Benchmark for In2Si2O7 (Fd-3m)

Lattice constant a. Calculations give 9.432 Å with r2SCAN, 9.538 Å with PBE and 9.416 Å with HSE06. Measurements give 9.413 Å (powder, X-ray diffraction).